Calculated properties

Crystal, Space group, Case, Theory, Remark, Result, experimental value
monoclinic ordered InSe0.5S0.5, Cm, "freestanding sheet, 1 layer", HSE06@PBE, -, E_vac − E_CBM 4.18 eV, -
trigonal ordered Sr0.25Ca0.75Mg2, P3m1, -, PET-MAD-S 1.6 (machine-learned potential), -, isotropic aggregate VS 3.121 km/s; θD from the mean sound velocity 332.9 K, -
GaAl3N4, Pm, "neutral N interstitial, 32-atom cell", HSE06@PBE, doubtful, theoretical largest energy gap near the Fermi level 1.880 eV, "Al0.75Ga0.25N (alloy, wurtzite, P63mc): band gap 5.25 eV (film, 300 K, deep-UV photoluminescence)"
tetragonal Sc2GaN3, I4/mmm, "(001) slab, 6.6 Å film", PBEsol, -, mean NN distance 2.098 Å; height difference between the highest and lowest nuclei in the film 4.231 Å; shortest interatomic distance 2.079 Å, -